{"formula": "LaCdGa2Al", "sg": "I-4m2", "xc": "PET-OMat-S (machine-learned potential)", "bulk modulus K [GPa]": 65}
{"formula": "lanthanum scandium copper oxide LaScCu₂O₄", "sg": "P-3m1, no. 164", "xc": "GGA-PBEsol", "bulk modulus K [GPa]": 120}
{"formula": "MnCrAlB2", "sg": "C2/m", "xc": "r2SCAN meta-GGA", "bulk modulus K [GPa]": 250}
{"formula": "Ir2ZnGa", "sg": "P4/mmm", "xc": "HSE06 hybrid DFT", "bulk modulus K [GPa]": 239}
{"formula": "Ba2CaBi2", "sg": "P-3m1", "xc": "GGA-PBEsol", "bulk modulus K [GPa]": 27}
{"formula": "HfSnS₂Se₂", "sg": "Imm2, no. 44", "xc": "PET-OMAD-S (machine-learned potential)", "bulk modulus K [GPa]": 39}
{"formula": "Al₂BiSbO₈", "sg": "Cmmm, no. 65", "xc": "GGA-PBEsol", "bulk modulus K [GPa]": 199}
{"formula": "CsVOCl₄", "sg": "C2, no. 5", "xc": "GGA-PBEsol", "bulk modulus K [GPa]": 8}
{"formula": "gamma-MgAgSb", "xc": "r2SCAN meta-GGA", "bulk modulus K [GPa]": 66}
{"formula": "magnesium titanium oxide MgTiO₃", "sg": "C2/m, no. 12", "xc": "r2SCAN meta-GGA", "bulk modulus K [GPa]": 127, "experiment": "MgTiO3 (R-3): bulk modulus = 161 GPa (single crystal, high-pressure single-crystal X-ray diffraction)"}
{"formula": "ZrGeO₄", "sg": "I-4m2, no. 119", "xc": "GGA-PBEsol", "bulk modulus K [GPa]": 180, "experiment": "ZrGeO4 (I41/a): bulk modulus = 238 GPa"}
{"formula": "Al₄PAs₂Sb", "sg": "R3m, no. 160", "xc": "GGA-PBEsol", "bulk modulus K [GPa]": 69}
{"formula": "L12 Pd₃Sn", "xc": "GGA-PBEsol", "bulk modulus K [GPa]": 179}
{"formula": "Sr-Pt-In compound SrPt₄In", "sg": "F-43m, no. 216", "xc": "PET-OMat-S (machine-learned potential)", "bulk modulus K [GPa]": 126}
{"formula": "LiBa2NbO6", "sg": "Fm-3m", "xc": "GGA-PBEsol", "bulk modulus K [GPa]": 86}
{"formula": "AgGa₂SbTe₂", "sg": "I-4m2, no. 119", "xc": "SevenNet-0 (machine-learned potential)", "bulk modulus K [GPa]": 38}